Computed values

manganese monotelluride (P6<sub>3</sub>/mmc, no. 194) (ε<sub>biax</sub> = -1% in the (0001) plane) was studied in DFT-PBEsol, where its net magnetization equals 0.00 Bohr magnetons per atom. Within HSEsol, C6H18N8O6S2 (P-1) (-3.6% biaxial strain in the (001) plane, other dimensions held) is found to have a calculated energy band gap of 4.06 eV. Within rSCAN, D022 niobium trialuminide (I4/mmm, no. 139) (remark: doubtful: it includes the strain energy of another functional's geometry) is found to have an energy relative to the Pm-3m phase of -169.7 meV atom⁻¹. PtMo<sub>2</sub>Si<sub>2</sub> (platinum molybdenum silicide) (C2/m, no. 12) was studied in DFT-PBEsol, where its V/N equals 14.4 A^3/atom. Within HSE06+D3, Ga<sub>3</sub>TeSe<sub>2</sub> (C2/m, no. 12) is found to have a lattice constant a of 17.27 angstrom, a lattice constant b of 3.879 angstrom, a c-axis length of 10.16 angstrom, a density ρ of 5.030 g/cm³, a mean nearest-neighbour (NN) spacing of 2.481 angstrom and a conventional-cell β of 106.2 degrees. Within DFT-r2SCAN, the Co-Pt-Rh compound Co<sub>4</sub>PtRh<sub>3</sub> (R3m, no. 160) (under 2.5 GPa pressure) is found to have a net magnetization of 1.25 Bohr magnetons per atom. high-temperature hexagonal barium aluminum oxide was studied in optPBE-vdW, where its V/N equals 15.3 A^3/atom. In the lab, it shows a volume of 14.88 Å³/atom (diffraction). lead(II) zirconate (Amm2, no. 38) (uniaxial ε_[001] = +1.5%, ε<sub>⊥</sub> = 0) was studied in DD-r2SCANH, where its calculated E<sub>g</sub>^dir equals 4.622 eV. Within DFT-PBEsol, the Hf-Ta-V compound HfTa<sub>3</sub>V<sub>4</sub> (Cmmm, no. 65) is found to have an electronic density of states near the Fermi level (within about 0.2 eV) of 1.800 states/eV per atom. Hf<sub>4</sub>C<sub>2</sub>AsSe (P-6m2, no. 187) was studied in RPA@r2SCAN, where its enthalpy of formation equals -1.16 eV per atom. vanadium(IV) telluride (Pa-3, no. 205) was studied in rVV10, where its Hill shear modulus equals 39.56 GPa, its Young's modulus (Voigt–Reuss–Hill average) equals 97.21 GPa, its maximum atom-resolved spin moment equals 2.574 μ_B, its E − E_1T equals 36.46 meV atom⁻¹, its VRH Poisson's ratio equals 0.229 and its polycrystalline longitudinal elastic wave velocity v<sub>l</sub> equals 4.185 km/s. the Zr-Fe-Ni compound Zr<sub>2</sub>FeNi<sub>9</sub> (P4/mmm, no. 123) was studied in r2SCAN+rVV10 (remark: doubtful: it includes the strain energy of another functional's geometry), where its enthalpy of formation equals -0.29 eV per atom. Within PET-MAD-S 1.6 (machine-learned potential), barium fluosilicate (Fm-3m, no. 225) (remark: without LO-TO splitting) is found to have a highest optical phonon frequency at Γ of 706 cm^-1. Within DFT-HSE06, BaSF6 (C2) is found to have a calculated E<sub>g</sub>^dir of 6.109 eV and a median optical transition energy E<sub>med</sub> of 12.58 eV. Rb2SrCaAsP (Pm) (+3% uniaxial strain along [100]) was studied in DFT-PBEsol (remark: doubtful), where its direction-averaged hole mass m<sub>h</sub> (harmonic mean) equals 1.072 m_0. C<sub>26</sub>H<sub>12</sub>Cl<sub>4</sub>GaSe<sub>14</sub> (P2<sub>1</sub>/m, no. 11) was studied in PET-OMAD-S (machine-learned potential) (remark: doubtful: it includes the strain energy of another functional's geometry), where its enthalpy of formation equals 0.16 eV per atom. Bi<sub>3</sub>InS<sub>6</sub> (bismuth indium sulfide) (R-3m, no. 166) (R-3m configuration, 0% heteroatomic pairs) was studied in PET-OMat-S+D3(BJ) (machine-learned potential), where its E − E(R3m ordering) equals 4.268 meV atom⁻¹. Within DFT-r2SCAN, HfZrSi2 (P4/mmm) (+2% uniaxial strain along [100]) is found to have a lowest zone-center optical phonon frequency (negative if imaginary) of 97.28 cm^-1. the Co-Au-In-Bi compound CoAu<sub>5</sub>In<sub>2</sub>Bi<sub>2</sub> (P3m1, no. 156) was studied in TPSS (remark: doubtful: it includes the strain energy of another functional's geometry), where its enthalpy of formation equals 0.08 eV per atom. HfZrSeO<sub>5</sub> (Pm, no. 6) was studied in rev-vdW-DF2, where its conduction-band effective mass equals 0.54 m_0. ordered Cd<sub>0.2</sub>Hg<sub>0.8</sub>Se (I-4, no. 82) (ε<sub>biax</sub> = -4.5% in the (001) plane) was studied in B3PW91, where its calculated E<sub>g</sub>^dir equals 0.351 eV. Within TPSS, Ge<sub>3</sub>SnHf<sub>2</sub>O<sub>9</sub> (P4/mmm, no. 123) (under 1.5 GPa pressure) is found to have a direction-averaged hole mass m<sub>h</sub> (harmonic mean) of 1.645 m_0. Within MS-B86bl, CrCo<sub>2</sub>Ge (chromium cobalt germanide) (P4/mmm, no. 123) (under 2 GPa pressure) is found to have a net magnetization of 1.00 Bohr magnetons per atom. the Pd-Co-Au-In compound PdCoAuIn (Pmmm, no. 47) was studied in PBEsol+SOC, where its net magnetization equals 0.27 Bohr magnetons per atom.